TiO2-II (Pbcn), (001) surface, 9.8 Å film by HSE06 => CBM depth below vacuum 3.9 eV; vs observed: TiO2 (phase not stated): electron affinity 4.2 eV (approximate, solar cell photoanode)
hydrophilite (calcium chloride), (010) facet, 16.2-Å-thick slab by PBEsol => CBM depth below vacuum 2.6 eV
(001) CaCl2-type calcium bromide surface, 6.5-Å-thick slab by HSE06 => CBM depth below vacuum 1.8 eV
In2TeSe (R3m), 2D slab, number of layers: 1 by HSE06@PBE (remark: doubtful) => CBM depth below vacuum 3.9 eV
4H-tin(IV) sulfide, 2D slab, 3 monolayers by PBE+D3(BJ) => CBM depth below vacuum 5.3 eV; vs observed: SnS2 (P-3m1): electron affinity 4.16 eV (single crystal, 300 K, slight surface contamination, possible band bending, XPS and IPES)
(100) SiHfO4 surface (P4/nbm), 7.5-Å-thick slab by HSE06@PBE => CBM depth below vacuum 2.9 eV
(11-20) CdZnSe2 surface (R3m), 12.6-Å-thick slab by LDA => CBM depth below vacuum 4.6 eV
InGaSeTe (P3m1), 2D slab, number of layers: 1 by PBE+D3 (remark: doubtful) => CBM depth below vacuum 3.4 eV
(11-20) ScInN2 surface (R-3m), 8.2-Å-thick slab by HSE06 => CBM depth below vacuum 3.4 eV
CsCl (cesium chloride) (Pm-3m), (110) facet, 11.2-Å-thick slab by LDA => CBM depth below vacuum 1.1 eV
(110) zinc blende mercuric sulfide surface, 16.7-Å-thick slab by r²SCAN => CBM depth below vacuum 5.2 eV
LiGaSe2 (lithium selenogallate) (R3m), (11-20) facet, 4.1-Å-thick slab by PBE => CBM depth below vacuum 3.7 eV
(11-20) InSc2N3 surface (P3m1), 3.4-Å-thick slab by PBE => CBM depth below vacuum 2.0 eV
Bi3SbTe6 (Cm), 2D slab, 2 monolayers by PBE0@PBE (remark: doubtful) => CBM depth below vacuum 4.1 eV
(001) rutile-type silicon dioxide surface, 4.0-Å-thick slab by HSE06@PBE => CBM depth below vacuum 4.5 eV; vs observed: SiO2 (amorphous): electron affinity 0.9 eV (298 K)
(010) In2AlAs3 surface (Cc), 12.8-Å-thick slab by PBEsol => CBM depth below vacuum 4.1 eV
(100) rutile germanium oxide surface (P42/mnm), 11.1-Å-thick slab by HSE06@PBE => CBM depth below vacuum 5.9 eV
Al2O3 (aluminium oxide) (R3m), (11-20) facet, 7.6-Å-thick slab by PBEsol => CBM depth below vacuum 3.5 eV; vs observed: Al2O3 (phase not stated): electron affinity 1 eV
(100) SrBiO2I surface (Cmcm), 8.8-Å-thick slab by r2SCAN+D3(BJ) => CBM depth below vacuum 4.4 eV
LiBiCl2Br2 (Cmmm), 2D slab, 3 monolayers by PBE0@PBE => CBM depth below vacuum 3.5 eV
SnGeSe2 (P21/m), sheet, 1 layer by vdW-DF-cx (remark: doubtful) => CBM depth below vacuum 3.3 eV
(100) MgHg2Te3 surface (I-4m2), 6.9-Å-thick slab by WC => CBM depth below vacuum 4.0 eV
(11-20) YNbN2S surface (P-6m2), 7.3-Å-thick slab by revPBE => CBM depth below vacuum 4.6 eV
(001) anatase-type zirconium oxide surface (I41/amd), 13.5-Å-thick slab by HSE06@PBE => CBM depth below vacuum 2.1 eV; vs observed: ZrO2 (phase not stated): electron affinity 2.4 eV
MgAl2H8 (magnesium tetrahydroaluminate), 2D slab by SCAN => CBM depth below vacuum 2.9 eV
NaC (sodium carbide) (I41/acd), (110) facet, 9.6-Å-thick slab by PBE => CBM depth below vacuum 1.5 eV
alpha-germanium monoselenide, 2D slab, number of layers: 1 by LDA => CBM depth below vacuum 3.6 eV; vs observed: GeSe (Pnma): electron affinity 4.27 eV (ionisation energy less the band gap)
(110) B1 potassium chloride surface, 6.6-Å-thick slab by rSCAN => CBM depth below vacuum 1.1 eV; vs observed: KCl (Fm-3m): electron affinity 0.413 eV
BiSc3Se2Te3S, 2D slab by revTPSS (remark: doubtful) => CBM depth below vacuum 5.0 eV
GeSb2SeTe3, neutral Te vacancy (next to 3 Ge and 3 Sb) in a sheet, 28-atom cell by PBE (remark: doubtful) => CBM depth below vacuum 5.4 eV
(11-20) Zn2STe surface (R3m), 8.1-Å-thick slab by PBEsol => CBM depth below vacuum 3.6 eV
rock-salt SnTe (Fm-3m), (001) surface, 12.5 Å film by LDA+SOC => CBM depth below vacuum 4.0 eV; vs observed: SnTe (cubic, Fm-3m): electron affinity 4.5 eV (298 K)